DFT-LDA predicts that Ga6PtNiCo4 in I4/mmm (at 10 gigapascals) has a computed bandgap energy of 0.00 eV.

MS1 gives Mg2Nb2O7 in C2/m a computed bandgap energy of 3.87 eV.

HSE12s predicts that Cu2GeS3 (copper germanium sulfide) in P31m (same cell size and shape as Cu2GeSe3) has a computed bandgap energy of 0.00 eV. In the lab, unstrained Cu2GeS3 (Cc) shows a band gap of 1.65 eV (powder, 295 K, quantum-efficiency edge).

SCAN0 gives delafossite CuLaO2 a computed bandgap energy of 4.86 eV.

HISS gives Cd3STe2 in P-3m1 (same cell size and shape as Ca3STe2) a computed bandgap energy of 0.00 eV.

HISS+SOC predicts that YScCu2O4 in P-3m1 has a computed bandgap energy of 4.35 eV.

hybrid DFT (HSE06) predicts that InSbO3 in R3m has a computed bandgap energy of 4.19 eV.

DFT-LDA gives TiSe2 (titanium diselenide) in P63mc (-0.8% equibiaxial strain in (0001)) a computed bandgap energy of 0.00 eV. Experiment gives unstrained TiSe2 (P-3m1) a band gap of 0.07 eV.

hybrid DFT (HSE06) predicts that TaRb2SBr5 in I4mm (same cell size and shape as Cs2TaSBr5) has a computed bandgap energy of 2.87 eV.

hybrid DFT (HSE06) predicts that Ra4AsP3H4 in R3m has a computed bandgap energy of 1.66 eV.

DD-RSH-CAM predicts that Mg2C3 in C2/m (+2.4% uniaxial strain along [001]) has a computed bandgap energy of 2.41 eV.

hybrid DFT (HSE06) gives IrPtLaP2 in I-4m2 a computed bandgap energy of 0.00 eV.

HISS predicts that Pt3Pd5Si4 in I-42m has a computed bandgap energy of 0.00 eV.

hybrid DFT (HSE06) predicts that CsInBr2 in R-3m has a computed bandgap energy of 3.31 eV.

mBJ predicts that K2MgCaI6 in Pm has a computed bandgap energy of 4.01 eV.

optPBE-vdW gives ZrKSbO5 in C2/c (same cell size and shape as KZrPO5) a computed bandgap energy of 1.90 eV.

hybrid DFT (HSE06) gives ordered Sr0.25Ca0.75O in Pm-3m (+1% equibiaxial strain in (001)) a computed bandgap energy of 4.95 eV.

v2-sregTM predicts that AgSn2Sb in R-3m has a computed bandgap energy of 0.00 eV.

DD-RSH-CAM predicts that Sn3S3Se2Te in R3 has a computed bandgap energy of 1.22 eV.

HSE06+D3(BJ) predicts that InSbS3 in C2/m has a computed bandgap energy of 1.64 eV.

HSE12+SOC predicts that Al9LaSr2 in R-3m has a computed bandgap energy of 0.00 eV.

PBE0 gives ordered PbS0.2Se0.4Te0.4 in R3m a computed bandgap energy of 1.28 eV.

hybrid DFT (HSE06) gives trirutile Bi2MgO6 (-0.5% equibiaxial strain in (001)) a computed bandgap energy of 1.23 eV. In experiments on unstrained Bi2MgO6 (trirutile, P42/mnm), the band gap is 1.66 eV (powder, UV-Vis diffuse reflectance).

GW (G0W0@PBE) predicts that Al3P2As in I-4m2 (+1% equibiaxial strain in (110)) has a computed bandgap energy of 2.08 eV.